DFT results

We ran HSE06 on Pt3CdO6 [Cmmm, no. 65] and found that its theoretical direct gap Eg^dir is 1.21 eV and its theoretical SOC-corrected band gap is 1.11 eV.
We ran r2SCAN+rVV10 on TlSbF6 [R-3] and found that its theoretical direct gap Eg^dir is 4.92 eV.
When RbSO4F [P-1] is calculated with HSE06, the theoretical direct gap Eg^dir is 5.20 eV.
We ran HSE06 on BiGaZnTe [R3m, no. 160] and found that its theoretical direct gap Eg^dir is 0.14 eV.
When PdBrF [P3m1, no. 156] is calculated with HSE06, the theoretical direct gap Eg^dir is 2.62 eV.
We ran HSE06 on AgLuTe2 [I41/amd, no. 141] and found that its theoretical direct gap Eg^dir is 1.85 eV.
We ran HSE06+D3 on Sn2P2Se6 [R-3, no. 148] and found that its theoretical direct gap Eg^dir is 1.66 eV, its theoretical SOC-corrected band gap is 1.36 eV, its crystal density is 4.98 g/cm^3 and its energy above the lowest-energy combination of other phases is 52 meV atom⁻¹. In experiments on Sn2P2Se6 (phase not stated), the density is 5.11 g/cm³ (monoclinic). In experiments on Sn2P2Se6 (Pc), the band gap is 2.0 eV (77 K).
We ran HSE06 on CaRb2H4 [I4/mmm, no. 139] and found that its theoretical direct gap Eg^dir is 4.43 eV.
We ran HSE06 on TaSn2F9 [P-3m1, no. 164] and found that its theoretical direct gap Eg^dir is 5.52 eV, its theoretical SOC-corrected band gap is 5.43 eV, its crystal density is 4.24 g/cm^3 and its energy above the lowest-energy combination of other phases is -25 meV atom⁻¹.
We ran HSE06 on BiCl3 [Cmcm, no. 63] and found that its theoretical direct gap Eg^dir is 3.88 eV.
When NH4IBr2 [P-42m, no. 111] is calculated with HSE06+D3, the theoretical direct gap Eg^dir is 2.07 eV, the crystal density is 3.17 g/cm^3 and the energy above the lowest-energy combination of other phases is 15 meV atom⁻¹.
We ran r²SCAN on ordered Mg0.5Zn1.5TiO4 [C2/c, no. 15] and found that its theoretical direct gap Eg^dir is 2.44 eV.
We ran HSE06 on YSeCl [P21/m, no. 11] and found that its theoretical direct gap Eg^dir is 3.72 eV.
When CdCu2Br4 [I-4, no. 82] is calculated with HSE06, the theoretical direct gap Eg^dir is 2.34 eV.
When SrI2 [Fm-3m, no. 225] is calculated with HSE06, the theoretical direct gap Eg^dir is 4.01 eV.
When BiRbCs2F6 [Fm-3m, no. 225] is calculated with HSE06, the theoretical direct gap Eg^dir is 6.29 eV.
When KNO [P-1, no. 2] is calculated with HSE06, the theoretical direct gap Eg^dir is 3.94 eV.
We ran r2SCAN+rVV10 on HgICl [I212121] and found that its theoretical direct gap Eg^dir is 2.11 eV.
We ran HSE06 on SrAg2SiSe4 [I222, no. 23] and found that its theoretical direct gap Eg^dir is 1.35 eV.
We ran r2SCAN+rVV10 on Hg2SrO2 [C2/m, no. 12] and found that its theoretical direct gap Eg^dir is 2.54 eV.
We ran HSE06 on Hg8Sb3O4F15 [P-1, no. 2] and found that its theoretical direct gap Eg^dir is 2.55 eV.
We ran HSE06 on grumiplucite (HgBi2S4) [C2/m, no. 12] and found that its theoretical direct gap Eg^dir is 1.76 eV. When it is measured, the band gap is 1.41 eV (powder, diffuse reflectance).
We ran HSE06 on K2TiP2 [Ibam] and found that its theoretical direct gap Eg^dir is 1.09 eV.
We ran r2SCAN+rVV10 on Tl2ICl [R-3m] and found that its theoretical direct gap Eg^dir is 2.32 eV.
When VNb2N5 [Cmcm, no. 63] is calculated with HSE06, the theoretical direct gap Eg^dir is 1.34 eV.
When MnGeTe2 [I41/amd, no. 141] is calculated with HSE06, the theoretical direct gap Eg^dir is 0.79 eV.
We ran HSE06 on Hg3TaOF5 [P1] and found that its theoretical direct gap Eg^dir is 3.19 eV.
We ran HSE06 on inverse spinel SnMg2O4 [Imma, no. 74] and found that its theoretical direct gap Eg^dir is 4.48 eV and its theoretical SOC-corrected band gap is 4.48 eV.
We ran HSE06 on NiMgCaH4 [P213, no. 198] and found that its theoretical direct gap Eg^dir is 2.99 eV.
When NOBF4 [C2, no. 5] is calculated with rev-vdW-DF2, the theoretical direct gap Eg^dir is 2.37 eV.
When ordered InI0.5Br0.5 [Pmmn, no. 59] is calculated with HSE06, the theoretical direct gap Eg^dir is 1.60 eV.
We ran HSE06 on ordered Ga0.5Al1.5O3 [R3, no. 146] and found that its theoretical direct gap Eg^dir is 6.91 eV. Experimentally, Ga0.5Al1.5O3 (alloy, R-3c) has a band gap of 7.88 eV (film, XPS energy-loss onset).